Experiment gives Mg2PtSi (P63/mmc) a = 4.254, c = 8.542 Å (diffraction). With LDA, we obtain for Mg2PtSi (P63/mmc, No. 194) an a-axis length of 4.245 Å and a length of lattice vector c of 8.397 Å.
With r2SCAN+rVV10, we obtain for the As_{Se} defect (3-fold site) in GeSb2Se2Te2 (R3m, No. 160) (with 5.56% arsenic) an a-axis length of 4.109 Å, a length of lattice vector c of 40.74 Å, a mean dopant–neighbour distance over the 3 closest atoms of 2.742 Å and a per-atom volume change ΔV/V_0 of -0.338 %.
With PBEsol, we obtain for the Ni_{Ru} defect in Ru2P (Fm-3m, No. 225) (1/16 substitution) an a-axis length of 5.473 Å, a mean dopant–neighbour distance over the 4 closest atoms of 2.383 Å and a per-atom volume change ΔV/V_0 of -0.885 %.
With PBE, we obtain for O substituting for F in CaCuF4 (I4/mcm) (1 in 16) an a-axis length of 5.483 Å, a length of lattice vector c of 10.40 Å, a d_avg (doped site to nearest atom) of 1.826 Å and a per-atom volume change ΔV/V_0 of -0.721 %.